Formula; Symmetry; System; Functional; Result; expt.
hexagonal manganese antimonide; -; no spin; RPBE; "density of states within about 0.4 eV of the Fermi level 1.164 states/eV per atom; energy relative to the ferromagnetic start 543.8 meV per Mn atom"; -
vacancy-ordered double perovskite cesium tellurium chloride; #225; +2% biaxial strain in the (001) plane; r2SCAN; volume 33.5 Å³ per atom; unstrained Cs2TeCl6 (Fm-3m): volume = 31.69 Å³/atom (diffraction)
NaMnTiO4; Pnma; -; PBE+U; net magnetic moment 0.00 μB per atom; -
GaIn2Sc5N8; #8; +1.5% uniaxial strain along [100]; LAK; mean electron effective mass 0.48 electron masses; -